First-principles data

Within DFT (LDA), CuY2Te (space group Cmcm, no. 63) is found to have a calculated band gap of 0.00 eV.

Within DFT-HSE06, the (110) face of IrRu2Hf3 (space group P4/mmm, no. 123) (9.2 Å thick layer) is found to have a calculated band gap of 0.00 eV.

Within DFT-PBEsol, ordered Ta0.5Nb0.5Au (space group Cmm2, no. 35) is found to have a calculated band gap of 0.00 eV.

Al2IrV (space group Fm-3m, no. 225) was studied in DFT-r2SCAN, where its calculated band gap equals 0.00 eV.

The (110) face of CuRh4Hf5 (space group P4/mmm, no. 123) (9.2 Å thick layer) was studied in DFT-PBEsol, where its calculated band gap equals 0.00 eV.

Within DFT-PBEsol, Bi3O4Cl (space group P4/mmm, no. 123) is found to have a calculated band gap of 0.71 eV. In experiments on Bi3O4Cl (phase not stated), the band gap is 2.8 eV.

Within HISS, Hf5Ti3C2N4 (space group P1) is found to have a calculated band gap of 0.00 eV.

Within LAK, tellurium(IV) oxide (space group Pmc2_1, no. 26) is found to have a calculated band gap of 3.75 eV. When TeO2 (α, P41212) is measured, the optical gap is 3.75 eV.

A (001)-oriented film of Cr2TeO6 (thickness ≈ 9 Å, Se substituted for the outermost O) was studied in DFT-HSE06, where its calculated band gap equals 0.00 eV.

Within GAM, Ta4Sr5O15 (space group P-3m1, no. 164) is found to have a calculated band gap of 3.21 eV. Experimentally, Ta4Sr5O15 (P-3m1) has a band gap of 4.75 eV (powder).

The (101) face of Cs2PoCl2Br4 (space group I4/mmm, no. 139) (6.3 Å thick layer) was studied in DFT-HSE06, where its calculated band gap equals 3.80 eV.

RbCaSb (space group P4/nmm) was studied in DFT (LDA), where its calculated band gap equals 1.34 eV.

Mg3RhGa2 (space group Immm) was studied in WC, where its calculated band gap equals 0.00 eV.

The (11-20) face of Ga2AgAu2Sc (space group P-3m1, no. 164) (6.7 Å thick layer) was studied in DFT-PBEsol, where its calculated band gap equals 0.00 eV.

Within DFT-HSE06, a (001) film of Pt6Ni2Al (about 8 Å thick (on the ordered crystal's own axes)) is found to have a calculated band gap of 0.00 eV.

Within HSE12s, the (101) face of RuYSb2 (space group P4/nmm, no. 129) (11.8 Å thick layer) is found to have a calculated band gap of 0.00 eV.